First-principles data

crystal & space group & system & theory & remark & result & observed \\
\hline
AlB5N6 & R32 & +2% biaxial strain in the (0001) plane & MACE-MPA-0+D3(BJ) (machine-learned potential) & - & atomic volume 9.6 Å³/atom & - \\
CdZnH$_2$F$_2$ & Cmmm, no. 65 & - & DFT-PBE & - & theoretical energy gap 0.95 eV & - \\
KMgLaWO$_6$ & F$\bar{4}$3m, no. 216 & - & DFT-PBE & doubtful & directional harmonic mean hole mass ⟨1/m$_h$*⟩⁻¹ 1.544 m_0 & - \\
VSnSe$_4$ & P$\bar{3}$m1, no. 164 & +1.5% uniaxial strain along [11-20], other dimensions held & PBE+D3(BJ) & - & theoretical energy gap 0.00 eV & - \\
TiNb$_7$N$_8$ & Cmmm, no. 65 & - & PET-OMAD-S (machine-learned potential) & - & Voigt–Reuss–Hill shear modulus 134.4 GPa; Hill Young's modulus E$_H$ 351.8 GPa; Poisson's ratio (Voigt–Reuss–Hill average) 0.309; speed of sound (longitudinal, polycrystalline) 7.742 km s⁻¹; v$_t$ (polycrystal) 4.071 km s⁻¹; Θ$_D$ (elastic) 621.5 K & - \\
RuNiGeSi & Pm, no. 6 & - & MACE-MPA-0 (machine-learned potential) & without LO-TO splitting & top zone-centre optical mode 350 cm-1 & - \\
β-cristobalite silica & I$\bar{4}$2d, no. 122 & -0.5% biaxial strain in the (001) plane & HSE06@PBE & - & theoretical energy gap 7.57 eV & unstrained SiO2 (phase not stated): band gap 9.2 eV \\
cubic barium stannate & Pm$\bar{3}$m, no. 221 & started as Pmmm & DFT-PBEsol & - & density 7.153 g/cc; average nearest-neighbor distance 2.237 Å; lattice parameter a 4.133 Å; shortest interatomic distance involving Sn 2.066 Å & density 7.23 g/cm³ (cubic perovskite, calculated from measured lattice constant), a = 4.116 Å (cubic perovskite) \\
Pb$_3$STe$_2$ & I4/mmm, no. 139 & I4/mmm order & DFT-PBEsol & - & atomic volume 31.0 Å³/atom & - \\
AsAlO$_3$ & R3m, no. 160 & at 1.5 GPa & DFT-r2SCAN & - & theoretical smallest direct gap 4.877 eV & - \\
SnGeSi & C2/m & +0.5% biaxial strain in the (001) plane & SevenNet-l3i5 (machine-learned potential) & - & E$_{strain}$ 0.351 meV per atom; mean biaxial stress (tension positive) 0.437 GPa & - \\
BaCdSbF & P4/nmm, no. 129 & - & TPSS & doubtful: it includes the strain energy of another functional's geometry & E$_{form}$ -1.81 eV atom⁻¹ & - \\
zinc sulfate & Pnma, no. 62 & -3% biaxial strain in the (100) plane, other dimensions held & DFT-PBE & - & average nearest-neighbor distance 1.568 Å; shortest Zn–X distance (X in the first shell) 1.988 Å; first-shell Zn bond distance (max.) 2.258 Å & - \\
NaLaHfSnO$_6$ & I$\bar{4}$, no. 82 & +0.8% uniaxial strain along [110] & PBE0@PBE & - & theoretical smallest direct gap 6.910 eV & - \\
GaInN$_2$ & P$\bar{4}$m2, no. 115 & at 1.5 GPa & r²SCAN0 & - & theoretical smallest direct gap 2.385 eV & In0.5Ga0.5N (alloy, wurtzite, P63mc): band gap 1.75 eV (film, 295 K, optical absorption) \\
Ge$_2$Si & P$\bar{3}$m1, no. 164 & - & SCAN & - & theoretical smallest direct gap 0.382 eV & - \\